GdRu2SiC (Cmcm): theory against experiment

Volume. In the lab it is 15.17 Å³/atom (293 K, diffraction). Calculations give 15.3 Å³/atom with DFT-PBE, 15.35 Å³/atom with PBE+U and 15.12 Å³/atom with DFT (r2SCAN).